Simulation summary

When a neutral Mo vacancy (VMo) in ScMo2Al4 (space group I4/mmm, #139) (28 atoms per supercell, pure elements as reference) is calculated with vdW-DF (remark: doubtful: it includes the strain energy of another functional's geometry), the E_form is 1.47 eV.
When Mg incorporated on the Cd sublattice (MgCd) (site 4 of 6) in Cd6HgSe7 (space group R3m, #160) (on 1 of 18 sublattice sites) is calculated with r2SCAN, the substitutional energy is -1.39 eV.
We ran r2SCAN on AgCuHgSnS4 (space group I-4) and found that its cell length a is 5.736 Å and its length of lattice vector c is 11.15 Å.
As measured, CdZn4S5 (alloy, F-43m) has a band gap of 3.25 eV (film, 190 nm, optical absorption). We ran HSE06 on a CdZn4S5(010) slab (space group Imm2, #44) (9.6 Å slab) and found that its calculated direct gap Eg,dir is 3.162 eV.
We ran r²SCAN+rVV10 on an Ag2CdSiS2Se2(110) slab (space group Fmm2, #42) (14.1 Å slab) and found that its ionization potential is 6.09 eV.
When the (001) surface of Hf2CoNi6 (space group C2/m) (17.8 Å film) is calculated with BLYP, the work function is 4.10 eV.
When a neutral Hg vacancy (VHg) (site 3 of 3) in CdHg6ZnSe8 (space group P-42m, #111) (32 atoms per supercell, pure elements as reference) is calculated with PET-OMat-S (machine-learned potential), the E_form is 1.85 eV.
We ran PBEsol on an IrNi2Sb6(11-20) slab (space group P-31m, #162) (9.9 Å slab) (remark: doubtful) and found that its density of states within about 0.2 eV of the Fermi energy is 0.526 states/eV per atom.
We ran r2SCAN on a neutral Br vacancy in CsO4Br (space group I41/amd) (24-atom cell) (remark: doubtful: the run may have ended in a false, metastable or unconverged electronic or spin state) and found that its net spin magnetic moment per cell is 3 μB and its maximum local spin moment is 0.521 μB.
When a neutral Fe vacancy (VFe) (site 4 of 4) in Fe15Si (space group Pm-3m, #221) (32-atom simulation cell) is calculated with PBEsol+DMFT, the largest local d moment surviving at long times in the paramagnet is 2.205 μB and the max. d-shell μ_inst is 2.568 μB.
When a Sc2Pd4ZnIn(10-10) slab (space group R-3m, #166) (6.5 Å slab) is calculated with PET-OMAD-S (machine-learned potential), the surface energy γ is 1.46 J m⁻².
We ran PET-OMat-S (machine-learned potential) on a neutral Nb vacancy (VNb) in HfTa2Nb2 (space group R-3m, #166) (35 atoms per supercell, pure elements as reference) and found that its E_form is 1.67 eV.